| crystal | symmetry | system | method | remark | result | observed |
|---|---|---|---|---|---|---|
| trigonal Ta2TiMoC2 | P3m1, #156 | - | PET-OMAD-S (machine-learned potential) | - | C44 53.77 GPa; Poisson's ratio (Voigt–Reuss–Hill average) 0.322; longitudinal sound speed in the polycrystalline material 5.431 km s⁻¹; aggregate shear-wave velocity V_S 2.784 km s⁻¹; Debye temperature Θ_D from the average sound velocity 394.8 K | - |
| orthorhombic ZrWC2 | Pmm2, #25 | - | revTPSS | - | calculated band gap 0.00 eV | - |
| trigonal TiO2 | P3221, #154 | - | GGA-PBEsol | - | a-axis lattice constant 5.705 Å; cell parameter along the c axis 6.266 Å; density 2.253 g/cm³; average nearest-neighbor distance ⟨d_NN⟩ 1.806 Å | TiO2 (rutile, P42/mnm): density 4.1 g/cm³ (powder) |
| tetragonal Fe4CoNi5 | P4/mmm, #123 | - | AM05 | - | electronic density of states near the Fermi level (within about 0.2 eV) 0.746 states/eV per atom; spin polarisation near the Fermi level -42.75 %; maximum spin magnetic moment on a single atom 2.480 Bohr magnetons | - |
| ZrTiSi4 | F222 | +0.8% uniaxial strain along [010] | GGA-PBE | - | electronic density of states near the Fermi level (within about 0.2 eV) 0.359 states/eV per atom; energy difference ΔE with respect to the unstrained lattice 0.683 meV/atom; stress along the uniaxial loading direction (positive for tension) 2.076 GPa | - |
| wurtzite ZnS | P63mc, #186 | - | GGA-PBE | without LO-TO splitting | top zone-centre optical mode 322 1/cm | ZnS (F-43m): highest zone-centre phonon 277.5 cm⁻¹ (16 K, Raman scattering) |
| rhombohedral MoSTe | R3m, #160 | +3% biaxial strain in the (0001) plane, other dimensions held | PBE0 | - | calculated minimum direct band gap 2.389 eV | - |
| Sr2MnO3 | C2/c | - | r2SCAN meta-GGA | - | magnetization M 0.00 μB per atom | - |
| Sc5Al3N8 | C2/m | - | GGA-PBEsol | - | calculated band gap 0.40 eV | - |
| monoclinic Sc2InAlN4 | C2/m, #12 | +2.4% uniaxial strain along [100] | PET-OMat-S (machine-learned potential) | - | energy difference ΔE with respect to the unstrained lattice 6.354 meV/atom; stress along the uniaxial loading direction (positive for tension) 7.525 GPa | - |
| CdI2-type MgBr2 | P-3m1, #164 | -1% biaxial strain in the (0001) plane | DFT-LDA | doubtful; without LO-TO splitting | top zone-centre optical mode 325 1/cm | - |
| tetragonal TiSi2C3 | I-4m2, #119 | +1% biaxial strain in the (001) plane | r2SCAN meta-GGA | - | energy difference ΔE with respect to the unstrained lattice 2.486 meV/atom; average in-plane normal stress (+ tensile, − compressive) 3.488 GPa | - |
| cubic WS3 | Pm-3m, #221 | +1.2% biaxial strain in the (111) plane | GGA-PBEsol | - | energy difference ΔE with respect to the unstrained lattice 2.412 meV/atom; average in-plane normal stress (+ tensile, − compressive) 1.306 GPa | - |
| Ba2ZrTiO6 | Fm-3m | +3% uniaxial strain along [001] | PET-OMAD-S (machine-learned potential) | - | atomic volume 13.8 Å^3/atom | - |
| CdZnSSe | P3m1 | +1% biaxial strain in the (0001) plane | mBJ | - | calculated band gap 2.08 eV | Cd0.5Zn0.5S0.5Se0.5 (wurtzite, P63mc): band gap 2.43 eV (film, 300 K, optical transmission) |
| rhombohedral PtCu | R-3m, #166 | on the lattice of PtAg | GGA-PBEsol | - | mean magnitude of the group velocity on the Fermi surface 7.219 10⁵ m/s | - |
| MnFe2Pt4Ni5 | P4mm | +3% uniaxial strain along [001] | r2SCAN meta-GGA | - | calculated band gap 0.00 eV | - |
| tetragonal CaBi2Pb | P4/mmm, #123 | +0.5% uniaxial strain along [100] | r2SCAN meta-GGA | - | electronic density of states near the Fermi level (within about 0.2 eV) 0.522 states/eV per atom; mean magnitude of the group velocity on the Fermi surface 7.357 10⁵ m/s; energy difference ΔE with respect to the unstrained lattice 0.052 meV/atom; stress along the uniaxial loading direction (positive for tension) 0.108 GPa | - |
| MgSnGe2N4 | Cm | - | DFT-LDA | - | effective mass of electrons 0.53 m_0 | - |
| hexagonal Sr2Ag2AsBi | P-6m2, #187 | - | PET-MAD-S 1.6 (machine-learned potential) | - | ΔE_f -0.79 eV/atom | - |
| hexagonal Sn | P63/mmc, #194 | - | DFT-LDA | - | electronic density of states near the Fermi level (within about 0.2 eV) 0.036 states/eV per atom | - |
| trigonal CoNiSi | P3m1, #156 | - | MACE-MPA-0 (machine-learned potential) | - | ΔE_f -0.45 eV/atom | - |
| tetragonal TaSbO5 | I4mm, #107 | - | r2SCAN meta-GGA | - | ΔE_f -2.09 eV/atom | - |
| rhombohedral Sr2NBr | R-3m, #166 | - | GGA-PBE | - | lowest Γ-point phonon frequency excluding acoustic modes (imaginary reported as negative) 73.26 1/cm; relative permittivity ε_r (electronic contribution, averaged over directions) 4.986; directionally averaged long-wavelength refractive index 2.233 | - |